Calculated properties

Formula  Symmetry  System  Functional  Remark  Result  experiment
anatase TiO2 with 4 interstitial H and 1 Ti vacancy in 16 formula units  -  most stable of the configurations tested, unstressed P-4 structure, axes as in ideal anatase with a ≤ b  DFT (LDA)  not checked against measurements  lattice parameter a 3.734 Å; b-axis lattice constant 3.734 Å; lattice constant c 9.503 Å; V/f.u. 33.13 Å3  -
S-doped wurtzite ZnO (2.08% anion substitution)  -  relaxed lattice, Zn48O47S simulation cell  r²SCAN+rVV10  not checked against measurements  lattice parameter a 3.236 Å; c 5.217 Å  -
perovskite polymorph of YScO3  -  Pnma structure fully optimized at 0 GPa, pseudocubic axes chosen so that a ≤ b ≤ c  r²SCAN+rVV10  -  lattice parameter a 3.931 Å; b-axis lattice constant 3.931 Å; lattice constant c 3.939 Å; V/f.u. 60.78 Å3  -
AlCTi3  Pm-3m  -  DFT (r2SCAN)  the lattice has imaginary phonons at 295 K in one or more functionals  lattice parameter a 4.167 Å  a = 4.156 Å (powder)
wurtzite AlN with Sc on 12.5% of the cation sites  -  stress-free, one quasi-random Al42Sc6N48 cell  DFT (LDA)  -  lattice parameter a 3.143 Å; c 4.956 Å  -
titanium-doped Hf0.5Zr0.5O2 in the polar Pca2_1 phase, Ti on 6.25% of cation sites  -  (001) thin film under -1% biaxial strain, one quasirandom Hf15Zr15Ti2O64 supercell  DFT (r2SCAN)  not checked against measurements  lattice parameter a 5.212 Å; b lattice parameter 4.980 Å; c 5.093 Å  -
Ge  Fd-3m  isobaric, 8 GPa hydrostatic pressure  DFT (r2SCAN)  -  lattice parameter a 5.512 Å  -
B3-type Al0.67Sc0.33N with In at 2.08% cation-site occupancy  -  zero stress, one Al31Sc16InN48 special quasirandom structure (SQS)  DFT (LDA)  not checked against measurements  lattice parameter a 4.507 Å  -
polar o-phase of HfO2 (Pca2₁)  -  (111) film, biaxial in-plane strain of -2%  DFT-PBEsol  not checked against measurements  lattice parameter a 5.181 Å; b lattice parameter 4.982 Å; c 5.010 Å  -
wurtzite GaN with Gd on 8.33% of the cation sites  -  (0001) film at +2% biaxial strain, one quasi-random Ga44Gd4N48 cell  DFT-PBEsol  not checked against measurements  lattice parameter a 3.304 Å; c 5.161 Å  -
layered hexagonal (held flat) AlN with Y on 8.33% of the cation sites  -  stress-free, one quasi-random Al44Y4N48 cell  DFT-PBEsol  not checked against measurements  lattice parameter a 3.360 Å; c 4.237 Å  -
h-BN-like Ga0.75Sc0.25N with 50% Al substitution on the cation sublattice, layers constrained to be planar  -  zero stress, one Al24Sc12Ga12N48 special quasirandom structure (SQS)  DFT (LDA)  -  lattice parameter a 3.381 Å; c 4.297 Å  -